Computed values

| Compound | Symmetry | Theory | Result | experiment |
|---|---|---|---|---|
| Ca1 O6 Si1 Te1 | No. 163 | HSE | calculated smallest direct gap 5.64 eV; calculated electronic band gap E_g with SOC included 5.51 eV; calculated direct band gap with SOC 5.64 eV | - |
| La2NiPdO6 | C2/m | HSE | calculated smallest direct gap 2.89 eV | - |
| Cl6 Fr2 In1 La1 | No. 225 | HSE | calculated smallest direct gap 3.86 eV; calculated electronic band gap E_g with SOC included 3.72 eV; calculated direct band gap with SOC 3.83 eV | - |
| C16H20FeLiN | P-1 | HSE | calculated smallest direct gap 4.72 eV; calculated electronic band gap E_g with SOC included 4.71 eV | - |
| O12 Pu3 Rb2 Sc1 | No. 5 | HSE | calculated smallest direct gap 2.37 eV | - |
| Am1 I3 O9 | No. 14 | r²SCAN | calculated smallest direct gap 0.71 eV; calculated electronic band gap E_g with SOC included 0.48 eV | - |
| K6Co2O7 | P21/c | HSE | calculated smallest direct gap 3.23 eV | - |
| Br6 Cs2 Li1 Tl1 | No. 225 | HSE | calculated smallest direct gap 1.61 eV; calculated electronic band gap E_g with SOC included 1.50 eV; calculated direct band gap with SOC 1.50 eV | - |
| Ac1 S2 Tl1 | No. 166 | HSE | calculated smallest direct gap 2.84 eV; calculated electronic band gap E_g with SOC included 2.70 eV; calculated direct band gap with SOC 2.70 eV | - |
| K3 O8 Si2 U1 | No. 164 | HSE | calculated smallest direct gap 4.03 eV | - |
| O9 Rh2 Sc1 Sr4 | No. 150 | HSE | calculated smallest direct gap 1.66 eV | - |
| Br9 Cs1 Zr2 | No. 13 | r2SCAN+rVV10 | calculated smallest direct gap 3.07 eV | - |
| Br2 Co1 F1 K1 | No. 11 | HSE | calculated smallest direct gap 4.16 eV | - |
| K2ZnGeTe4 | I-42m | HSE | calculated smallest direct gap 1.29 eV; calculated electronic band gap E_g with SOC included 0.87 eV; calculated direct band gap with SOC 1.29 eV | - |
| κ-Ga2O3 | Pna21 | HSE | calculated smallest direct gap 4.28 eV; calculated electronic band gap E_g with SOC included 4.28 eV | smallest direct gap = 4.9 eV (ε (κ)), band gap = 4.9 eV (κ) |
| Bi1 O5 Si1 Y1 | No. 61 | HSE | calculated smallest direct gap 5.26 eV; calculated electronic band gap E_g with SOC included 4.85 eV; calculated direct band gap with SOC 4.91 eV | - |
| CmSb5O12 | No. 166 | HSE | calculated smallest direct gap 4.87 eV; calculated electronic band gap E_g with SOC included 4.27 eV | - |
| F7 Np2 Rb1 | No. 65 | HSE | calculated smallest direct gap 2.79 eV | - |
| Au1 Se2 Y1 | No. 31 | HSE | calculated smallest direct gap 2.16 eV; calculated electronic band gap E_g with SOC included 1.70 eV; calculated direct band gap with SOC 1.90 eV | - |
| Cr1 F6 Lu1 | No. 225 | HSE | calculated smallest direct gap 6.06 eV | - |
| CaBiTi(PO4)3 | R3c | HSE | calculated smallest direct gap 2.77 eV; calculated electronic band gap E_g with SOC included 2.75 eV; calculated direct band gap with SOC 2.75 eV | - |
| Br8 Ce1 In1 K2 | No. 10 | HSE | calculated smallest direct gap 3.43 eV | - |
| gadolinium orthoniobate | No. 13 | HSE | calculated smallest direct gap 5.29 eV | GdNbO4 (monoclinic fergusonite, C2/c): band gap = 4.93 eV (powder, UV-vis diffuse reflectance) |
| C1 Co1 Na2 O7 S1 | No. 4 | HSE | calculated smallest direct gap 4.59 eV | - |
| Ga1 Hf2 Ni2 Sb1 | No. 122 | HSE | calculated smallest direct gap 0.56 eV; calculated electronic band gap E_g with SOC included 0.49 eV; calculated direct band gap with SOC 0.49 eV | - |
| Mn1 S4 Zn3 | No. 215 | HSE | calculated smallest direct gap 3.19 eV | - |
| Cu1 O7 P2 Zn1 | No. 2 | r2SCAN+U | calculated smallest direct gap 2.43 eV | - |
| Al1 I1 O6 Pb1 | No. 149 | HSE | calculated smallest direct gap 3.54 eV; calculated electronic band gap E_g with SOC included 3.25 eV; calculated direct band gap with SOC 3.44 eV | - |
| H2 K1 Na1 S2 | No. 12 | HSE | calculated smallest direct gap 4.33 eV; calculated electronic band gap E_g with SOC included 4.33 eV | - |
| Mn3 O6 Zn1 | No. 14 | HSE | calculated smallest direct gap 2.51 eV | - |
| NaCeMgCl6 | P-31c | HSE | calculated smallest direct gap 4.86 eV | - |
| Ge2S5 | P-1 | HSE | calculated smallest direct gap 3.04 eV; calculated electronic band gap E_g with SOC included 2.98 eV | - |